Simulation summary

ferroelectric sodium nitrite, +1.6% uniaxial strain parallel to [001] by BLYP+D3(BJ) -> calculated minimum direct band gap 2.473 eV [measured: unstrained NaNO2 (Imm2): optical gap 3.14 eV (293.15 K, optical absorption edge)]
B2 iron rhodium [Pm-3m], -4.5% (001) biaxial strain by PET-OMat-S (machine-learned potential) -> average volume per atom 13.4 Å³ per atom [measured: unstrained FeRh (Pm-3m): volume 13.41 Å³/atom (diffraction)]
SnGe2Si5 [P3m1], at 4 GPa by SCAN -> average DOS within approximately ±0.2 eV of the Fermi level 0.109 states/eV per atom
Li2NbAsO6 [R3], +3% uniaxial strain parallel to [0001] by PBEsol -> electron band mass 1.06 m0
SrZrPd2As2 [R3m] by PET-OMat-S (machine-learned potential) (remark: without LO-TO splitting) -> maximum zone-center phonon frequency (no LO-TO splitting) 226 1/cm
RuCoNi2Si8 [P2/m] by SCAN -> average DOS within approximately ±0.4 eV of the Fermi level 0.271 states/eV per atom
GaAlAs2 [Pmn21] by PBEsol -> average volume per atom 23.0 Å³ per atom
low quartz (silica) by PBE -> calculated minimum direct band gap 5.976 eV [measured: SiO2 (P42/mnm): optical gap 8.75 eV (single crystal, 290 K, optical absorption threshold)]